Computed values

Formula & Symmetry & System & Theory & Remark & Result & lab value \\
\hline
Au$_{2}$GeLaZn & P4/nmm & on the lattice of LaAu2ZnSn & GGA-PBEsol & doubtful & density of states within about 0.2 eV of the Fermi level 0.492 states/eV per atom & - \\
Fe$_{3}$O$_{5}$Sr$_{2}$ & Cmmm & - & PET-OMat-S (machine-learned potential) & - & lowest optical phonon at the zone centre (negative if imaginary) -55.03 cm⁻¹ & - \\
AlB2-type chromium diboride & P6/mmm & - & PET-OMat-S (machine-learned potential) & - & volume 8 Å³/atom & volume 7.82 Å³/atom (diffraction) \\
Ti2Fe & I4/mmm & +0.5% biaxial strain in the (110) plane & WC & - & density of states within about 0.2 eV of the Fermi level 1.233 states/eV per atom; mean Fermi velocity 2.369 10⁵ m/s & - \\
Ag$_{2}$SiTe$_{3}$ & Cm & +2.25% shear strain between [100] and [010] & PET-MAD-S 1.6 (machine-learned potential) & - & energy relative to the unstrained cell 0.244 meV/atom; shear stress 0.128 GPa & - \\
ZnHgSSe & P3m1 & -1.5% biaxial strain in the (10-10) plane & GW (G0W0@r2SCAN) & - & computed band gap 1.2 eV & - \\
neptunium trihydride & P$\bar{3}$m1 & +2.4% biaxial strain in the (0001) plane & GGA-PBEsol & - & strain normal to the (0001) plane -0.715 % & - \\
Co$_{2}$MnNi$_{3}$ & Amm2 & - & MEAM (force field) & - & lowest optical phonon at the zone centre (negative if imaginary) 124.1 cm⁻¹ & - \\
HfPtS$_{8}$Sn$_{2}$ & P2/m & on the lattice of HfSn2PtSe8 & rev-vdW-DF2 & doubtful & mean electron effective mass 0.84 m_e & - \\
GeIrMnMo & F$\bar{4}$3m & - & RPA@PBEsol & doubtful: it includes the strain energy of another functional's geometry & formation energy -0.2 eV/atom & - \\
GeNi$_{4}$Zn$_{2}$Zr & P4/mmm & - & optB88-vdW & - & formation energy -0.3 eV/atom & - \\
Sn4CdSe2Te3 & R3m & - & MS1 & doubtful: the gap is so narrow that the bands may be crossed or inverted & computed smallest direct gap 0.302 eV & - \\
Na$_{2}$S$_{4}$SnZn & I$\bar{4}$2m & - & r²SCAN & - & computed band gap 1.9 eV & Na2S4SnZn (tetragonal, I-4): band gap 3.1 eV \\
AlAu$_{2}$GaTi$_{2}$ & P$\bar{4}$m2 & - & GGA-PBEsol & doubtful & mean electron effective mass 0.65 m_e & - \\
AuCuPd$_{2}$Sn$_{4}$ & P$\bar{3}$m1 & on the lattice of Co2AuCuSn4 & r²SCAN & - & mean distance to the nearest neighbour 2.594 Å; mean distance from the Pd site to its 8 nearest neighbours 2.650 Å & - \\
Al$_{5}$As$_{4}$B$_{2}$Bi$_{3}$ & R3m & - & SCAN+rVV10 & - & density of states within about 0.4 eV of the Fermi level 0.120 states/eV per atom & - \\